We ran r²SCAN+SOC on ordered In0.75Al0.25P (Pm, monoclinic) and found that its volume is 24.3 Å³ per atom.
We ran r²SCAN on TlY2CsSe4 (P-6m2, hexagonal) (under uniaxial strain of +1% in the [0001] direction) and found that its energy relative to the unstrained cell is 0.604 meV/atom and its uniaxial stress, positive in tension is 0.631 GPa.
We ran r²SCAN on TiO2 (Fd-3m, cubic) (remark: without LO-TO splitting) and found that its top optical phonon is 650 cm⁻¹. Experiment gives TiO2 (P42/mnm) a highest zone-centre phonon of 828 cm⁻¹ (300 K, polarised Raman).
We ran PBEsol+D3(BJ) on Zn4CdSe4Te (Imm2, orthorhombic) and found that its hole mass (harmonic mean over directions) is 0.541 m_e.